Calculated properties

Task: estimate the r2SCAN meta-GGA result for fluorite-type barium dibromide in Fm-3m.
Answer: V/N 38 Å³ per atom
Measurements on BaBr2 (Pnma) find a volume of 33.90 Å³/atom (diffraction).

Q: What does r2SCAN meta-GGA give for LiInF₄ in Pbcn?
A: The V/N is 12 Å³ per atom.
In experiments on it, the volume is 11.54 Å³/atom (diffraction).

Task: estimate the r2SCAN meta-GGA result for LuFe2Si2 in I4/mmm.
Answer: V/N 15 Å³ per atom

Q: What does r2SCAN+rVV10 give for BaSi2O5 in Pmn21?
A: The V/N is 15 Å³ per atom.
In experiments on BaSi2O5 (Pnma), the volume is 15.05 Å³/atom (diffraction).

Q: What does r2SCAN meta-GGA give for K₂ZnS₂ in Ibam?
A: The V/N is 26 Å³ per atom.

Task: estimate the r2SCAN+rVV10 result for Sr₂AsI in R-3m.
Answer: V/N 35 Å³ per atom

Q: What does r2SCAN meta-GGA give for ZrNi₄In in F-43m?
A: The V/N is 13 Å³ per atom.

Q: What does r2SCAN meta-GGA give for Ni₄Sb in C2/c?
A: The V/N is 12 Å³ per atom.

Q: What does r2SCAN+rVV10 give for Ta5WPb in P4/nmm?
A: The V/N is 19 Å³ per atom.

Task: estimate the r2SCAN+rVV10 result for LaI₂ (lanthanum diiodide) in C2/m.
Answer: V/N 41 Å³ per atom
In experiments on LaI2 (I4/mmm), the volume is 35.81 Å³/atom (diffraction).

Task: estimate the r2SCAN meta-GGA result for Ni2OsIr2 in C2/m.
Answer: V/N 13 Å³ per atom

Q: What does r2SCAN meta-GGA give for CaBe₂N₂ in I4/mcm?
A: The V/N is 10 Å³ per atom.
In experiments on CaBe2N2 (I4/mcm), the volume is 10.64 Å³/atom (diffraction).